Simulation summary

crystal, symmetry, system, method, remark, result, measured
cubic PbMo₃, #223, cell parameters taken from Mo₃Sn, PBEsol, -, mean density of states in a window of roughly ±0.2 eV centred on EF 0.622 states/eV per atom, -
Bi2SiO5, Cmc21, -, HSE06, -, calculated lowest direct band-gap energy E_dir 4.021 eV, -
Zr2Pt2S2Te5Se, Cm, -, r2SCAN, -, atomic volume 26.5 Å3/atom, -
Ba3SrZnAu, Pmm2, -, MACE-MPA-0 (machine-learned potential), -, formation energy -0.25 eV/atom, -
theta-TaN, #187, "under biaxial strain of +1.5% in the (10-10) plane, other dimensions fixed", HSE06, without LO-TO splitting, highest-frequency Γ mode without LO–TO splitting 526 cm^-1, -
tetragonal FeSb₂, #140, cell parameters taken from FeBi₂, r2SCAN, -, mean density of states in a window of roughly ±0.2 eV centred on EF 0.564 states/eV per atom; spin polarisation of the electronic states near the Fermi level -25.64 %; largest atomic spin magnetic moment 3.126 Bohr magnetons, -
tetragonal ZnNa₂O₂, #139, -, r2SCAN, -, atomic volume 14.1 Å3/atom, -
BiAgCs₂Cl₆ double perovskite, #225, (001) plane strained biaxially by -1.6%, PBEsol, -, softest optical mode frequency at q = 0 (negative if unstable) -33.43 cm^-1; direction-averaged optical dielectric constant 4.543; orientationally averaged refractive index in the long-wavelength limit 2.131; Δn (ne − no) -0.054, -
tetragonal Mo₃Nb₂Zr, #123, cell parameters taken from TiNb₂Mo₃, OFR2, -, mean density of states in a window of roughly ±0.2 eV centred on EF 0.943 states/eV per atom, -
rhombohedral In₂AlLaO₆, #148, -, HSE12, -, calculated Eg 4.57 eV, -
tetragonal Pt₄ZrHfMg₂, #123, -, r2SCAN, -, formation energy -1.05 eV/atom, -
Bi2In2S3O3, P1, -, r2SCAN+D3(BJ), -, direction-averaged optical dielectric constant 7.294; orientationally averaged refractive index in the long-wavelength limit 2.701, -
monoclinic Sn₃Ca₂As, #8, -, HISS, -, calculated Eg 0.00 eV, -
tetragonal YLa₂Al, #123, -, OFR2, -, atomic volume 29.9 Å3/atom, -
tetragonal Au₄K₆BrCl, #139, -, r2SCAN, -, theoretical density 5.250 g/cc; nearest-neighbor distance averaged over all atoms 3.361 Å; unit-cell edge length a 5.506 Å; lattice parameter c 23.74 Å; d_avg (K site to first-shell neighbours) 3.561 Å, -
tetragonal GaFeCo₂, #123, cell parameters taken from Co₂FeAl, PET-OMat-S (machine-learned potential), -, softest optical mode frequency at q = 0 (negative if unstable) 121.8 cm^-1, -
tetragonal ScSbS, #129, -, PBEsol, -, "stiffness matrix element C33 115.5 GPa; stiffness matrix element C44 26.54 GPa; Drude plasma energy ħω_p averaged over directions 5.474 eV; bare in-plane plasma frequency ωp,ab 6.641 eV; c-axis unscreened plasma energy 1.299 eV; product of resistivity and electron mean free path, averaged over directions 14.16 10⁻¹⁶ Ω m²", -
hexagonal AgRbTe, #194, -, GW (G0W0 from HSE06), -, calculated lowest direct band-gap energy E_dir 1.591 eV, -
GaSb, -, -, r2SCAN+rVV10, -, calculated Eg 0.52 eV, band gap 0.7 eV (sphalerite)
monoclinic Au₂Pd, #12, -, HSE06, -, calculated Eg 0.00 eV, -
Ag2ZnSiS4, I-4, on the lattice of Ag2ZnGeS4, HSE06, -, calculated lowest direct band-gap energy E_dir 2.855 eV, "unstrained Ag2ZnSiS4 (monoclinic, Pc): band gap 3.28 eV (direct)"
orthorhombic Au₂SbTe, #38, -, PBEsol, -, "mean density of states in a window of roughly ±0.2 eV centred on EF 0.475 states/eV per atom; avg. Fermi velocity vF 6.854 10⁵ m/s; modulus of rigidity (Hill average) 16.32 GPa; isotropic Young's modulus in the Voigt–Reuss–Hill (VRH) scheme 44.08 GPa; Drude plasma energy ħω_p averaged over directions 5.761 eV; product of resistivity and electron mean free path, averaged over directions 12.79 10⁻¹⁶ Ω m²", -
D022 Pt₃V, -, (100) plane strained biaxially by +2%, MEAM (force field), -, atomic volume 14.7 Å3/atom, unstrained Pt3V (I4/mmm): volume 14.36 Å³/atom (diffraction)
monoclinic HfRb₂Cl₂I₄, #12, -, WC, doubtful: it includes the strain energy of another functional's geometry, formation energy -1.59 eV/atom, -
tetragonal Ni₂VSi₂, #139, -, PBEsol, -, softest optical mode frequency at q = 0 (negative if unstable) 158.5 cm^-1, -
trigonal Sn₂Pb₃MgSe₆, #156, "[11-20], [1-100] shear strain component = +5.4%", r2SCAN, "doubtful: the cells may differ in a second way, such as a distortion that only some of them made, so their differences needn't come from the stated change", strain energy 5.796 meV atom⁻¹; shear stress σs 1.154 GPa, -
trigonal Mg₅CaP₄, #164, -, MS1, -, formation energy -0.89 eV/atom, -
BaO2, Cmcm, -, DD-r2SCANH, -, calculated Eg 5.73 eV, -
tetragonal Pd₅FeCo₂, #139, -, LDA, -, mean density of states in a window of roughly ±0.2 eV centred on EF 1.058 states/eV per atom; spin polarisation of the electronic states near the Fermi level -69.54 %; largest atomic spin magnetic moment 3.046 Bohr magnetons, -
orthorhombic In₂AlCo₃Ir₃Sc₃, #44, -, PBEsol, -, longitudinal sound speed in the polycrystalline material 5.181 km/s; aggregate shear-wave velocity VS 2.789 km/s; Debye temperature derived from elastic moduli 376.6 K, -
orthorhombic ZrTaC₂, #59, -, HSE06, doubtful: it includes the strain energy of another functional's geometry, formation energy -0.92 eV/atom, -
tetragonal AgLi₂AsS₄, #121, -, r2SCAN, -, unit-cell edge length a 5.655 Å; lattice parameter c 10.43 Å; theoretical density 3.236 g/cc; nearest-neighbor distance averaged over all atoms 2.289 Å; minimum first-shell distance around As 2.184 Å; maximum first-shell As–neighbour separation r_max 2.184 Å, -